DFT results

compound & space group & case & functional & remark & result & expt. \\
\hline
Lu$_2$RuAgC (lutetium ruthenium silver carbide) & P4/mmm & - & PBEsol+SOC & - & density of states N(E) averaged over approximately E$_F$ ± 0.2 eV 0.484 states/eV per atom & - \\
Y$_2$LuAlO$_6$ (yttrium lutetium aluminum oxide) & R$\bar{3}$ & (10$\bar{1}$0) plane strained biaxially by -2% & r²SCAN & without LO-TO splitting & top zone-centre optical mode 726 cm^-1 & - \\
ordered InP$_{0.8}$As$_{0.2}$ & I$\bar{4}$m2 & - & HSE06 & - & calculated min. direct gap 1.146 eV & - \\
TaWMo$_2$N$_4$ (tantalum tungsten molybdenum nitride) & Amm2 & - & PBEsol & - & B$_0$ 376 GPa & - \\
FeCo$_4$Mn intermetallic & P6/mmm & - & OFR2 & doubtful & total magnetic moment per atom 0.69 Bohr magnetons per atom & - \\
ZrSi (zirconium silicide) & Fm$\bar{3}$m & - & PET-OMAD-S (machine-learned potential) & without LO-TO splitting & top zone-centre optical mode 360 cm^-1 & - \\
TaTi$_2$N$_3$ (tantalum titanium nitride) & P6$_3$mc & - & MACE-MPA-0 (machine-learned potential) & - & cell volume per atom 12.1 A^3/atom & - \\
TaNb3Au2 & Amm2 & - & HSE06 & - & ΔE$_f$ -0.15 eV atom⁻¹ & - \\
α-HgS & - & +2.25% shear deformation between [0001] and [1$\bar{1}$00] & rVV10 & - & calculated min. direct gap 1.155 eV & unstrained HgS (P3221): band gap = 2.0 eV \\
LaRu2SiP & I4mm & - & mBEEF & - & calculated VBM–CBM gap 0.00 eV & - \\
MgYAgAu & I4/mmm & - & PBEsol & - & cell volume per atom 20.1 A^3/atom & - \\
Y$_2$AuGe (yttrium gold germanide) & Amm2 & - & PET-OMAD-S (machine-learned potential) & without LO-TO splitting & top zone-centre optical mode 190 cm^-1 & - \\
Cr3Si-type Mo$_3$Si & - & - & PBEsol & - & theoretical density 9.126 g/cm^3; ⟨d$_{NN}$⟩ 2.503 angstrom; a 4.863 angstrom; average Si-site bond length (12 nearest neighbors) 2.718 angstrom & density = 8.97 g/cm³ (A15, X-ray), a = 4.886 Å (diffraction) \\
MgS$_2$ (magnesium sulfide) & Pa$\bar{3}$ & - & LDA & doubtful: it includes the strain energy of another functional's geometry & ΔE$_f$ -1.08 eV atom⁻¹ & - \\
Zr$_3$Co intermetallic & Cmcm & - & PET-OMAD-S (machine-learned potential) & without LO-TO splitting & top zone-centre optical mode 212 cm^-1 & - \\
Zr$_3$V$_3$C$_5$N & P4/mmm & - & PBEsol & - & cell volume per atom 10.8 A^3/atom & - \\
K$_2$LiI$_2$Br & Immm & - & PBEsol & - & G$_H$ 7.24 GPa; E$_{VRH}$ 18.67 GPa; Hill-averaged Poisson ratio 0.290; speed of sound (longitudinal, polycrystalline) 2.726 km s⁻¹; v$_t$ (polycrystal) 1.483 km s⁻¹ & - \\
CaC4O4 & I41/amd & - & RS-DDH & - & calculated min. direct gap 7.152 eV & - \\
InSiTe2S & C2 & - & HSE06+D3(BJ) & - & B$_0$ 36 GPa & - \\
Sr3PdAl3Ge2 & P-62m & - & WC & doubtful & density of states N(E) averaged over approximately E$_F$ ± 0.2 eV 0.427 states/eV per atom & - \\
CdZnSSe & P$\bar{6}$m2 & - & PBEsol & - & cell volume per atom 19.2 A^3/atom & - \\
TaRu3Ga2 & P4/mmm & - & HISS & - & C44 113.2 GPa; Hill-averaged Poisson ratio 0.278; speed of sound (longitudinal, polycrystalline) 5.964 km s⁻¹; v$_t$ (polycrystal) 3.309 km s⁻¹; Θ$_D$ (elastic) 454.8 K & - \\
ZrWSn$_2$Se$_4$S$_4$ & P$\bar{1}$ & - & r²SCAN & - & theoretical density 5.271 g/cm^3; ⟨d$_{NN}$⟩ 2.531 angstrom; a 7.269 angstrom; b-axis lattice constant 7.443 angstrom; cell length c 7.508 angstrom; average distance from S to its 3 nearest neighbors 2.545 angstrom & - \\
KZn4P3 & R-3m & - & PBEsol & - & cell volume per atom 19.4 A^3/atom & volume = 20.19 Å³/atom (200 K, diffraction) \\
ordered ScP$_{0.25}$Sb$_{0.75}$ & Cmmm & - & LDA & - & lowest optical phonon frequency at Γ (imaginary shown as negative) 83.74 cm^-1 & - \\
CaRu$_2$GeAs & I4mm & - & r2SCAN+SOC & - & cell volume per atom 18.0 A^3/atom & - \\
SrAgSi (strontium silver silicide) & I$\bar{4}$m2 & - & TM & - & density of states N(E) averaged over approximately E$_F$ ± 0.2 eV 0.612 states/eV per atom & - \\
In2SiGeO7 & Imma & - & r2SCAN+D3(BJ)-ATM & - & cell volume per atom 10.0 A^3/atom & - \\
Na$_2$CaGeCl$_6$ & R3 & at a pressure of 2 GPa & PBEsol & - & ε$_s$ 9.9 & - \\
ScHfAu$_4$ intermetallic & P4/mmm & - & r²SCAN & - & a 3.550 angstrom; cell length c 8.715 angstrom; theoretical density 15.29 g/cm^3; ⟨d$_{NN}$⟩ 2.883 angstrom & - \\
Zn$_6$Te$_5$S & Cm & (001) plane strained biaxially by +1% & HSE06+D3(BJ) & without LO-TO splitting & top zone-centre optical mode 284 cm^-1 & - \\
LaSeF & P$\bar{6}$m2 & - & TASK & - & average electron effective mass 0.45 m₀ & - \\